Simulation summary

PBEsol predicts that B2 LiMg (space group Pm-3m, cubic) has a volume of 20.0 Å3/atom. EAM (force field) gives Fe6CoPt (space group P4/mmm) (+0.8% biaxial strain in the (100) plane) a volume of 11.6 Å3/atom. r2SCAN predicts that ordered ScIn0.5Ga0.5O3 (space group R3, rhombohedral) (+0.5% biaxial strain in the (0001) plane) has a volume of 11.6 Å3/atom. WC gives AgF6Sn (space group P-1, triclinic) (remark: doubtful: it relaxed to a cell whose proportions differ from the given one's by over 8%) a volume of 13.9 Å3/atom. In the lab, it shows a volume of 14.73 Å³/atom (diffraction). SevenNet-l3i5 (machine-learned potential) predicts that rock-salt tantalum carbide (space group Fm-3m, cubic) has a volume of 11.2 Å3/atom. Experiment gives TaC (Fm-3m) a volume of 11.04 Å³/atom (diffraction). PBE predicts that titanium orthosilicate (TiSiO4) (space group Cmmm, orthorhombic) has a volume of 9.4 Å3/atom. PBEsol predicts that InGaO3 (space group R32) has a volume of 11.2 Å3/atom. In experiments on InGaO3 (P63/mmc), the volume is 11.42 Å³/atom (diffraction). SevenNet-0 (machine-learned potential) predicts that CaLa2S4 (space group I-42d) (+2% biaxial strain in the (001) plane) has a volume of 24.1 Å3/atom. PET-OMAD-S (machine-learned potential) predicts that ordered W0.5Mo0.5O3 (space group P4/mmm, tetragonal) (at 6 GPa) has a volume of 13.4 Å3/atom. PBE+D3 gives In2GaN2As (space group P3m1) (+1% uniaxial strain along [0001]) a volume of 18.3 Å3/atom. MACE-MPA-0 (machine-learned potential) predicts that ordered Hf0.5Zr0.5SiO4 (space group I-4m2, tetragonal) (at 12 GPa) has a volume of 10.6 Å3/atom. PET-MAD-S 1.6+D3(BJ) (machine-learned potential) gives ordered W0.5Mo0.5S1.5Se0.5 (space group Cm, monoclinic) a volume of 18.5 Å3/atom. PET-MAD-S 1.6 (machine-learned potential) predicts that ordered Sc0.75Al0.25N (space group P2_1/m, monoclinic) has a volume of 10.5 Å3/atom. PET-OMAD-S+D3(BJ) (machine-learned potential) predicts that CaLiP (space group P-62m, hexagonal) (+1% biaxial strain in the (0001) plane) has a volume of 18.1 Å3/atom. SevenNet-l3i5 (machine-learned potential) gives AlIn2O6Sc (space group R3, rhombohedral) a volume of 11.7 Å3/atom. MACE-MPA-0+D3(BJ) (machine-learned potential) predicts that ordered Rb0.5K0.5CuO2 (space group Amm2, orthorhombic) (+1.6% biaxial strain in the (001) plane) (remark: doubtful: it relaxed to a cell whose proportions differ from the given one's by over 8%) has a volume of 18.5 Å3/atom. PBEsol gives sodium lanthanum titanate (NaLaTi2O6) (space group P4/mmm, tetragonal) (-0.8% uniaxial strain along [110]) a volume of 11.5 Å3/atom. PET-OMat-S (machine-learned potential) gives rock-salt lanthanum arsenide (at 2 GPa) a volume of 28.8 Å3/atom. As measured, LaAs (Fm-3m) at ambient pressure has a volume of 28.72 Å³/atom (diffraction). PBEsol gives zinc-blende GaSb (space group F-43m) a volume of 28.5 Å3/atom. MACE-MPA-0 (machine-learned potential) predicts that GdLaSi4 (space group I-4m2) has a volume of 20.4 Å3/atom. PET-OMat-S (machine-learned potential) predicts that N3Nb2Zr (space group Immm, orthorhombic) (+1.2% biaxial strain in the (100) plane) has a volume of 11.6 Å3/atom. PBEsol gives InKSe2 (space group I-42d, tetragonal) a volume of 31.7 Å3/atom. In experiments on InKSe2 (C2/c), the volume is 31.17 Å³/atom (diffraction). MACE-MPA-0 (machine-learned potential) predicts that Al2As3In4N3 (space group Pmm2, orthorhombic) (-2% biaxial strain in the (001) plane) (remark: doubtful: it relaxed to a cell whose proportions differ from the given one's by over 8%) has a volume of 19.3 Å3/atom. PET-OMAD-S+D3(BJ) (machine-learned potential) gives ordered Hf0.5Zr0.5Cl4 (space group P2, monoclinic) (+0.75% biaxial strain in the (001) plane) a volume of 25.8 Å3/atom.